DFT results

formula & space group & functional & volume [Å³ per atom] & measured \\
\hline
Zr2TeSe3 & C2/m & r²SCAN+rVV10 & 27.2 & - \\
γ-CuBr & F-43m, No. 216 & r²SCAN & 22.6 & volume = 23.09 Å³/atom (diffraction) \\
Fr3K2H5 & C2/m & r²SCAN+rVV10 & 28.4 & - \\
LiCo6Ge6 & P6/mmm & r²SCAN & 12.6 & volume = 13.12 Å³/atom (diffraction) \\
PaI3Br & C2/m & r²SCAN+rVV10 & 43.0 & - \\
Nb4Ru5Pt & C2/m & r²SCAN & 15.5 & - \\
Ti4Pd15Au & P4/mmm, No. 123 & r²SCAN & 14.9 & - \\
TbNi9In2 & P4/mbm, No. 127 & r²SCAN & 13.4 & - \\
Ra2PbHfO6 & Fm-3m, No. 225 & r²SCAN & 15.6 & - \\
Tm3Ru4Ge13 & Pm-3n & r²SCAN & 17.9 & - \\
C10H17N5O5 & P2_1, No. 4 & r²SCAN+rVV10 & 8.6 & - \\
gamma′-Fe3NiN & - & r²SCAN & 10.7 & - \\
Ca5Zn6 & Cmmm, No. 65 & r²SCAN & 24.9 & - \\
Ca3CuZn3 & C2/m, No. 12 & r²SCAN & 23.2 & - \\
Y4Co2Ga5 & P2/m & r²SCAN & 20.3 & - \\
MnPdRh2S8 & P2/m, No. 10 & r²SCAN & 17.1 & - \\
CaFeF4 & C2/c, No. 15 & r²SCAN+U & 12.8 & - \\
K2MgO2 & Ibam, No. 72 & r²SCAN & 16.8 & - \\
SrAuBi & P6_3/mmc, No. 194 & r²SCAN+rVV10 & 29.3 & volume = 28.80 Å³/atom (diffraction) \\
Rb2PuBr2Cl4 & C2/m, No. 12 & r²SCAN+rVV10 & 31.9 & - \\
YScRuSi2 & I-4m2, No. 119 & r²SCAN & 18.1 & - \\
ScHf3Ni12 & P4/mmm, No. 123 & r²SCAN & 12.5 & - \\
C3H8AgN5O2 & P2_1, No. 4 & r²SCAN+rVV10 & 9.4 & volume = 10.47 Å³/atom (296 K, diffraction) \\
CaAl2Si6O16·5H2O & P21 & r²SCAN & 11.4 & volume = 11.36 Å³/atom (diffraction) \\
Yb(OH)2Cl & P2_1/m, No. 11 & r²SCAN+rVV10 & 11.3 & volume = 11.44 Å³/atom (141 K, diffraction) \\
Ca2MgAu2Al3 & Cm, No. 8 & r²SCAN & 21.0 & - \\
Eu(NO3)3 & P2_1/c, No. 14 & r²SCAN+rVV10 & 12.8 & - \\
LaIr6Ge4 & P-6m2, No. 187 & r²SCAN & 16.0 & - \\
HfMn2Pd8 & C2/m, No. 12 & r²SCAN & 15.3 & - \\
C12H12Br4CuN2 & P-1, No. 2 & r²SCAN+rVV10 & 12.2 & volume = 12.62 Å³/atom (120 K, diffraction) \\
Rb2K2ZnSb2 & R-3m & r²SCAN+rVV10 & 43.8 & - \\
W3MoTe2Se4S2 & P3m1, No. 156 & r²SCAN+rVV10 & 21.1 & - \\